Calculated properties

Ba-Cd-Ag-Zn compound BaCd2AgZn (I4mm, tetragonal) by DFT-PBEsol (remark: without LO-TO splitting) -> top zone-centre optical mode 151 cm-1
beta-sodium disulfide (P63/mmc, hexagonal), +2% biaxial strain in the (0001) plane by DFT-PBEsol -> strain-induced change in total energy 3.116 meV/atom, average in-plane stress (tensile positive) 1.397 GPa
Ti-Ru-Rh compound TiRu6Rh (Fm-3m, cubic) by DFT-PBEsol -> bulk modulus K 305 GPa
Ga4C3 (gallium carbide) (R-3m, rhombohedral), -1.6% biaxial strain in the (0001) plane by DFT-PBEsol -> lowest ω_opt(Γ) (< 0 if imaginary) 96.45 cm-1
MgPbSn4Se5S (Pm) by DFT-r2SCAN -> Debye characteristic temperature from elastic data 196.1 K
Nd3BaN (neodymium barium nitride) (Pm-3m, cubic) by HISS -> calculated energy band gap 0.00 eV
cubic double perovskite Sr2MnTeO6 by HSE12 (remark: not the ground state) -> cell volume per atom 12.9 Å^3/atom
In2GaAlP3Sb (Cm, monoclinic) by DFT-r2SCAN -> cell volume per atom 25.0 Å^3/atom
Li2ZnSnS3Se (P1, triclinic) by DFT-HSE06 -> calculated energy band gap 3.12 eV
As2SSe2 (C2/m, monoclinic) by MACE-MPA-0+D3(BJ) (machine-learned potential) -> bulk modulus K 22 GPa
GeSi5C5Sn (P3m1, trigonal) by rMS-RPBEl -> electronic density of states near the Fermi level (within about 0.4 eV) 0.109 states/eV per atom
Mg-Zn-Ga-Al compound Mg3ZnGa2Al3 (P-62m, hexagonal) by rev-vdW-DF2 -> enthalpy of formation -0.12 eV per atom
CBrN (Pmmn, orthorhombic), at 6 GPa by r2SCAN+D3(BJ) -> lowest ω_opt(Γ) (< 0 if imaginary) 87.24 cm-1
Mo-Cu-Al compound Mo2CuAl5 (P4/mmm, tetragonal) by PET-OMAD-S (machine-learned potential) -> enthalpy of formation -0.25 eV per atom
Ba3Y4O9 (barium yttrium oxide) (R3, rhombohedral) by DFT-r2SCAN -> cell volume per atom 17.1 Å^3/atom
Nb-V-Ni compound NbV3Ni8 (Immm, orthorhombic) by DFT-r2SCAN (remark: doubtful: the cell and its end members may not have kept one structure) -> alloy formation enthalpy from the I4/mmm parent compounds NbNi2 and VNi2 12.69 meV/atom
KCa2InCl6 (potassium calcium indium chloride) (R3, rhombohedral), on the lattice of KCa2InBr6 by DFT-HSE06 -> calculated Eg^dir 5.083 eV
delafossite silver aluminate (R-3m, rhombohedral), +1.6% biaxial strain in the (0001) plane, other dimensions held by DFT-PBEsol -> strain-induced change in total energy 6.045 meV/atom, average in-plane stress (tensile positive) 5.741 GPa
AuAlSSe (I212121, orthorhombic) by PET-MAD-S 1.6 (machine-learned potential) -> cell volume per atom 22.3 Å^3/atom
YPdP (yttrium palladium phosphide) (P63/mmc, hexagonal) by DFT-PBEsol -> bulk modulus K 126 GPa
Cu2SbAsS8 (C2, monoclinic) by r2SCAN+D3(BJ) -> calculated energy band gap 0.94 eV
Sc2PBi (P63/mmc), at 1.5 GPa by HISS -> cell volume per atom 22.1 Å^3/atom
CuAlCOCl4 (P-1), +1% uniaxial strain along [100], other dimensions held by ωB97X (remark: doubtful: the cell may not be fully relaxed) -> calculated Eg^dir 10.84 eV
Hf3MoC4 (Pm-3m) by PET-OMAD-S (machine-learned potential) (remark: without LO-TO splitting) -> top zone-centre optical mode 586 cm-1
CaHgF4 (calcium mercury fluoride) (P4/mmm, tetragonal) by DFT-r2SCAN -> mass per unit volume 6.276 g/cc, mean nearest-neighbour distance 2.373 Å, average distance from Ca to its 8 nearest neighbors 2.366 Å, average distance from Hg to its 8 nearest neighbors 2.409 Å
tetragonal hafnium oxide, +4.5% uniaxial strain along [001] by DD-RSH-CAM -> calculated Eg^dir 7.479 eV; vs experiment: unstrained HfO2 (monoclinic, P21/c): smallest direct gap 5.61 eV (powder, 300 K, diffuse reflectance)
LaLu2Ga2 (Fmmm) by DFT-r2SCAN -> electronic density of states near the Fermi level (within about 0.4 eV) 0.714 states/eV per atom
Mg5SSe3Te (R3m, rhombohedral) by SevenNet-l3i5 (machine-learned potential) -> cell volume per atom 27.5 Å^3/atom
W4NbC5 (Amm2) by PET-OMAD-S (machine-learned potential) (remark: without LO-TO splitting) -> top zone-centre optical mode 679 cm-1
Co-Ni-Pt-Ga compound Co4NiPtGa6 (I4/mmm, tetragonal) by HISS -> cell volume per atom 11.9 Å^3/atom
BaSr2Tl3Sn3H3 (R3, rhombohedral) by DFT-r2SCAN (remark: doubtful: the gap is so narrow that the bands may be crossed or inverted) -> calculated Eg^dir 0.099 eV
ordered Mg0.8Zn0.2Se (R3m, rhombohedral) by PBEsol+U -> CBM effective mass 0.17 m_0